Computed values

We ran DFT (PBEsol) on SiGeO4 (I4_1md, No. 109) and found that its volume per atom is 8.6 Å³/atom. In experiments on LaPb3 (Pm-3m), the volume is 30.16 Å³/atom (diffraction). We ran PBE+D3(BJ) on LaPb3 (Pm-3m) and found that its volume per atom is 29.7 Å³/atom. When In2ScN3 (P-3m1) is calculated with DFT (PBE), the volume per atom is 12.5 Å³/atom. We ran PET-MAD-S 1.6 (machine-learned potential) on KYTe2 (R-3m) and found that its volume per atom is 35.6 Å³/atom. We ran DFT (PBEsol) on rock salt CaSe (Fm-3m, No. 225) (pressurized to 4 GPa) and found that its volume per atom is 23.6 Å³/atom. When BiAu2 (Fd-3m) at ambient pressure is measured, the volume is 20.87 Å³/atom (diffraction). When C15 BiAu2 (pressurized to 6 GPa) is calculated with PET-OMAD-S (machine-learned potential), the volume per atom is 19.9 Å³/atom. When Ti3HfN4 (Cmmm, No. 65) is calculated with GFN1-xTB (tight binding), the volume per atom is 9.3 Å³/atom. As measured, KH (Fm-3m) has a volume of 23.15 Å³/atom (diffraction). When rock salt KH is calculated with DFT (PBEsol), the volume per atom is 21.7 Å³/atom. In the lab, Y2Si2O7 (C2/m) shows a volume of 12.91 Å³/atom (100 K, diffraction). When beta-Y2Si2O7 is calculated with DFT (PBEsol), the volume per atom is 13.0 Å³/atom. We ran DFT (PBEsol) on LiBPbO4 (I-4, No. 82) and found that its volume per atom is 11.7 Å³/atom. We ran DFT (r2SCAN) on VTaC2 (P-6m2, No. 187) and found that its volume per atom is 11.9 Å³/atom. Measurements on MgCaC2O6 (R-3) find a volume of 10.67 Å³/atom (297 K, diffraction). We ran PET-MAD-S 1.6 (machine-learned potential) on dolomite MgCaC2O6 and found that its volume per atom is 10.7 Å³/atom.